Calculated properties

We ran r²SCAN+rVV10 on LaGeS₃ [No. 14] and found that its theoretical energy gap is 2.26 eV.
When Cd3Zn8SnTe12 [P1] is calculated with HSEsol, the heat of formation is -0.49 eV per atom.
When Bi₄Ta₂O₁₁ [No. 2] is calculated with an optimally tuned hybrid (PBE-based, with a spin-orbit correction), the offset of the lowest direct gap above the band gap, calculated with the optimally tuned hybrid is 0.04 eV.
When Ga₃AlSe₄ [No. 186] is calculated with DFT-r2SCAN, the clamped-ion permittivity ε∞ computed with the r2SCAN functional is 6.51.
When SrCo₂F₆ [No. 162] is calculated with r²SCAN+rVV10 (remark: the magnetic order is undecided), the net magnetic moment μ is 0.67 μB per atom.
When Mg11Zn24GeO36 [Fmm2] is calculated with r²SCANh, the heat of formation is -1.99 eV per atom.
When ScHf₂Sn [No. 63] is calculated with r²SCAN+rVV10, the elongation of the Wulff polyhedron is 1.01, the flatness of the Wulff polyhedron is 1.68, the relative area of the most exposed facet family in the Wulff construction is 42.7 %, the weighted surface energy of the Wulff shape is 1.49 J/m², the nanoparticle formation energy (size 5 nm) is -0.161 eV per atom and the sphericity of the Wulff shape is 0.87.
We ran r²SCAN (on a learned potential's structures, which DFT didn't relax again where its forces were small, with any size correction from that potential's own relaxations) on kagome-staircase nickel orthovanadate and found that its migration energy Em of Cu_i along the easiest route is 0.712 eV.
When Hf₂B₃ [No. 63] is calculated with r²SCAN+rVV10, the theoretical energy gap is 0.00 eV.
We ran DFT-r2SCAN on a (101̄1)-oriented surface of ZrBeB [No. 187] and found that its E_surf is 2.50 J/m².
We ran r²SCAN+rVV10 on BiSeCl [Pnma] and found that its mean atomic volume is 26.6 Å3/atom.
When a (101)-oriented surface of SmPd₂Si [No. 62] is calculated with RPBE, the hydrogen adsorption energy calculated with the RPBE functional is -0.44 eV.
We ran the study of a defect (r²SCAN, against HSE06's band edges, with one trapped carrier's self-interaction removed) on Li on Zn's site in Zn2GaPN4 [I-4] and found that its defect formation energy E_f (EF at midgap, most favorable chemical potentials) is 0.81 eV.
When Hf2SiAs3 [P-4m2] is calculated with r²SCAN+rVV10, the G-modulus is 64 GPa and the Young's modulus is 165 GPa.
When a (001)-oriented surface of MgNiSiO₄ [No. 74] is calculated with r²SCAN+U, the ionization energy is 6.77 eV.
When the (01-18) surface of Ti4C3N [R-3m] is calculated with DFT-r2SCAN (remark: on (01−18), O next to Ti, H to C), the DFT-r2SCAN energy of side-by-side H₂O dissociation products is -0.78 eV.
When Fe₄CoAl₂ [No. 166] is calculated with DFT-r2SCAN, the mean E_vac for a set of vacancies is 1.20 eV.
When rhombohedral germanium telluride is calculated with HSE06 with spin-orbit coupling where it matters, averaged at 300 K, over all directions, the ⟨mh*⟩ (HSE06) is 0.20 m0. Experimentally, it has a hole mass of 0.3 m_e (2e+20 carriers per cm³, density-of-states).
When CaTe₃O₈ [No. 15] is calculated with DFT-r2SCAN, the K0 is 65 GPa.
When a (0001)-oriented surface of gurimite (barium orthovanadate) is calculated with the study of adsorption in HSE06 (starting from r²SCAN's structures), the ΔE_H* (HSE06) is 0.68 eV.
When gahnite (zinc aluminate) is calculated with DFT-r2SCAN, the energy of the next band above the CBM at the same k-point, relative to the CBM is 3.43 eV, the smallest energy separation to the next band among states near the valence band maximum is 0.00 eV, the minimum eigenvalue of the hole effective-mass tensor is 1.83 m0, the mh* along the heaviest direction is 1.83 m0, the splitting between the spin-up and spin-down valence band maxima is 0.00 eV and the vertical energy spacing from the valence band edge to the next band below is 0.00 eV.
When a (100)-oriented surface of V₆AuAl [No. 200] is calculated with DFT-r2SCAN, the E_surf is 2.33 J/m².
We ran DFT-HSE06 on In(SeO₃)(OH) [No. 2] and found that its theoretical minimum vertical gap between the valence and conduction bands is 5.13 eV, its theoretical Eg^SOC is 5.12 eV, its ρ is 4.63 g/cm3 and its signed distance to the hull of all other phases (positive above) is -1 meV/atom.
When the (102) surface of Th5Si4 [P41212] is calculated with DFT-r2SCAN, the E_surf is 1.36 J/m².
When Mn₄Fe₃Al [No. 123] is calculated with DFT-r2SCAN, the mean atomic volume is 13.0 Å3/atom.
When KSn3As3 [Pnma] is calculated with the study of doping limits (r²SCAN, against HSE06's band edges), the p-type doping limit above the VBM is -0.23 eV.
We ran r²SCAN+rVV10 on CsTmCdTe₃ [No. 63] and found that its mean atomic volume is 36.4 Å3/atom. Experimentally, it has a volume of 36.54 Å³/atom (293 K, diffraction).
When MnVO₄ [No. 74] is calculated with r²SCAN+U, the mean atomic volume is 10.6 Å3/atom.
When a (010)-oriented surface of Ag₂In₂GeSe₆ [No. 9] is calculated with r²SCAN+rVV10, the E_surf is 0.46 J/m².
When Rb₃TlO₃ [No. 14] is calculated with DFT-r2SCAN, the net magnetic moment μ is 0.00 μB per atom.
We ran DFT-r2SCAN on a (110)-oriented surface of ZrTi₃As₂ [No. 107] and found that its work function φ is 3.76 eV.
When vanadium incorporated on the Ga sublattice in ZnGaAlO₄ [No. 74] is calculated with r²SCAN, against HSE06's band edges, the depth of the donor charge transition level from the CBM is 2.27 eV, the acceptor CTL w.r.t. VBM is 4.64 eV and the deepest defect energy level (above the VBM or below the CBM, whichever is closer) is 2.27 eV.